formula, symmetry, system, lab value, method, result
α-B, R-3m, -3% biaxial strain in the (0001) plane, unstrained B (R-3m): volume 7.32 Å³/atom (diffraction), PET-OMat-S (machine-learned potential), volume 6.8 A^3/atom
hexagonal YAuSn, "P6_3mc, hexagonal", -, -, r2SCAN, density of states N(E) averaged over approximately EF ± 0.2 eV 0.114 states/eV per atom
tetragonal Cu2ICl, "P-4m2, tetragonal", -, -, GFN1-xTB (tight binding), volume 25.1 A^3/atom
MgCu2, Fd-3m, -, "a = 7.03 Å (C15 (Cu2Mg type)), density 5.76 g/cm³ (single crystal, 298 K)", PBEsol, lattice constant a 6.936 Å; ρ_calc 6.027 g/cm^3; average nearest-neighbor distance 2.593 Å